Co2NiCu in I4/mmm was studied in TPSS, where its mean density of states in a window of roughly ±0.2 eV centred on EF equals 1.049 states/eV per atom, its Fermi velocity averaged over the Fermi surface equals 2.839 10⁵ m/s, its spin polarization near the Fermi level equals -70.64 % and its highest spin magnetic moment among all atomic sites equals 1.673 Bohr magnetons. Ga3In2Sb5 in R3m was studied in vdW-DF2 (remark: doubtful), where its mean density of states in a window of roughly ±0.2 eV centred on EF equals 0.082 states/eV per atom. Within PBEsol, L12 GaFe3 is found to have a mean density of states in a window of roughly ±0.2 eV centred on EF of 0.517 states/eV per atom, a Fermi velocity averaged over the Fermi surface of 2.614 10⁵ m/s, a spin polarization near the Fermi level of -10.66 % and a highest spin magnetic moment among all atomic sites of 2.303 Bohr magnetons. Measurements on GaFe3 (Fm-3m) find an ordered moment of 2.5 μB (for Fe). Within AM05, Ni2CuIn in F-43m is found to have a mean density of states in a window of roughly ±0.2 eV centred on EF of 0.598 states/eV per atom and a Fermi velocity averaged over the Fermi surface of 5.603 10⁵ m/s. Within r2SCAN, FeMoB2 in I41md is found to have a mean density of states in a window of roughly ±0.2 eV centred on EF of 0.379 states/eV per atom, a spin polarization near the Fermi level of -16.14 % and a highest spin magnetic moment among all atomic sites of 2.157 Bohr magnetons. NbTaC2 in Pmmn was studied in r²SCAN+rVV10 (remark: doubtful), where its mean density of states in a window of roughly ±0.2 eV centred on EF equals 0.316 states/eV per atom. TaGe in Fm-3m was studied in optB86b-vdW, where its mean density of states in a window of roughly ±0.2 eV centred on EF equals 0.622 states/eV per atom, its G_VRH equals 62.26 GPa, its Young's modulus (Voigt–Reuss–Hill average) equals 165.0 GPa, its single-crystal elastic constant C11 equals 384.9 GPa, its single-crystal elastic constant C12 equals 43.92 GPa and its single-crystal elastic constant C44 equals 26.70 GPa. elemental iron in Im-3m (started as Fmmm) was studied in PBEsol, where its mean density of states in a window of roughly ±0.2 eV centred on EF equals 0.904 states/eV per atom, its Fermi velocity averaged over the Fermi surface equals 4.190 10⁵ m/s, its spin polarization near the Fermi level equals 47.45 %, its G_VRH equals 101.7 GPa, its Young's modulus (Voigt–Reuss–Hill average) equals 265.4 GPa and its single-crystal elastic constant C11 equals 325.2 GPa. Measurements on it find a shear modulus of 81.4 GPa (polycrystal, 293 K, soft), a Young's modulus of 211 GPa (ferrite (bcc), 293 K, dynamic technique) and a C11 of 237 GPa (bcc, 250 K). MnNbSi in P-62m was studied in PBEsol, where its mean density of states in a window of roughly ±0.2 eV centred on EF equals 0.683 states/eV per atom, its spin polarization near the Fermi level equals 43.95 % and its highest spin magnetic moment among all atomic sites equals 0.677 Bohr magnetons. Within LDA, SnTaScAs in Pmmn is found to have a mean density of states in a window of roughly ±0.2 eV centred on EF of 0.675 states/eV per atom. Within MS2, PtZn4SeTe4 in P4mm (remark: doubtful) is found to have a mean density of states in a window of roughly ±0.2 eV centred on EF of 0.359 states/eV per atom. Within PW91+SOC, BiCuMgBr in P4/mmm is found to have a mean density of states in a window of roughly ±0.2 eV centred on EF of 0.459 states/eV per atom and a Fermi velocity averaged over the Fermi surface of 4.512 10⁵ m/s.